DFT results

Calculations on calcium nitride fluoride (R3̄m) with hybrid DFT (HSE06) yield a calculated band gap of 3.10 eV.

Calculations on RuSi₂O₇ (P2₁/c) with r2SCAN+rVV10 yield a net moment of 0.00 μB/atom.

Calculations on CuGeO3 (P21/c) with r2SCAN+U yield a gain of a spin spiral over the lowest collinear order of 0.0 meV per magnetic atom, a share of a twist's cost that competing couplings take away of 45 %, an angle from collinear of the spiral's nearest spins that turn of 0.00 ° and a twist of the spin spiral of 0 ° per nm.

With derived from a Pourbaix diagram (r2SCAN, with tabulated energies of ions and oxides), we obtain for Ni5SbS2 (I4/mmm) a largest driving force per Ni atom to decompose in water at pH 14 from −0.2 to 0.2 V of 0.32 eV.

Calculations on Co3MnSe4 (Cm) with r2SCAN+rVV10 yield a volume of 20.5 Å³/atom.

With diffusion Monte Carlo on cohesion (with LDA's fixed nodes), we obtain for B₂N₂Se (P1) a cohesive energy by diffusion Monte Carlo of 5.94 eV per atom.

With r2SCAN+U, we obtain for Cu4FeTiO6 (P-1) a gain of a spin spiral over the lowest collinear order of 1.0 meV per magnetic atom, a period of the spin spiral of 18 Å, an angle from collinear of the spiral's nearest spins that turn of 59 ° and a twist of the spin spiral of 205 ° per nm.

With hybrid DFT (HSE06), we obtain for Mn₃MgCu₂O₈ (P4₃32) a calculated band gap of 1.04 eV.

With DFT (r2SCAN), we obtain for calcium sulphate (I4̄) an energy of formation of -2.25 eV/atom. Experiment gives CaSO4 (anhydrite, Cmcm) a formation enthalpy of -342.4 kcal/mol, or -2.475 eV/atom (298 K).

Calculations on TiLiO₂ (Imma) with DFT (r2SCAN) yield a volume of 8.7 Å³/atom.

Calculations on NiCoIr2O6 (Pmmm) with r2SCAN+U (remark: the magnetic order is undecided) yield a largest atomic moment of 2.60 μB, a magnetisation of 0.15 T, a size of the spin polarisation at Fermi level of 6 % and a lead of parallel spins over the best other order of -46.5 meV per magnetic atom.

With GW (G0W0@r2SCAN), we obtain for ReSi₁₈N₃₀H₁₁ (P1) (start: r²SCAN) a calculated band gap of 2.82 eV.

With r2SCAN+rVV10, we obtain for the (001) surface plane of SbAsS₃ (Pnma) an ionization energy of 5.70 eV.

Calculations on WAg₂Rb₈S₈ (C2) with hybrid DFT (HSE06) yield a calculated band gap of 1.86 eV.

With DFT (r2SCAN), we obtain for NbFeAgLiO₅ (Pca2₁) a gain of a spin spiral over the lowest collinear order of 9.1 meV per magnetic atom and an angle from collinear of the spiral's nearest spins that turn of 89 °.

With r2SCAN+rVV10, we obtain for CaLaThB3N6 (P-1) an energy of formation of -1.59 eV/atom.

Calculations on WTi₇N₈ (Fm3̄m) with DFT (r2SCAN) yield a shear modulus of 193 GPa and a Young's modulus of 478 GPa.

Calculations on MoSbO₄ (Pna2₁) with r2SCAN+U yield a calculated least direct gap of 1.08 eV.

With DFT (r2SCAN), we obtain for marcasite-type ruthenium dinitride a density of 7.93 g/cm³, an energy above competing phases of 285 meV/atom and a states at Fermi level of 0.34 per eV per atom.

Calculations on TeSeO₆ (R3̄) with AFQMC on cohesion (with the RPA's size correction) yield a cohesive energy by AFQMC of 3.22 eV per atom and a share of the cohesive energy that comes from correlation of 81 %.

Calculations on TcWLi₂O₆ (R3) with r2SCAN+U yield a bulk modulus of 83 GPa.

With hybrid DFT (HSE06), we obtain for GeSe₂S (Pna2₁) a calculated least direct gap of 2.61 eV.

With r2SCAN+rVV10, we obtain for PAt3O4 (P2/c) a volume of 24.1 Å³/atom.

Calculations on CuAgK₄SiF₁₂ (P2/m) with r2SCAN+U+rVV10 yield a bulk modulus of 40 GPa.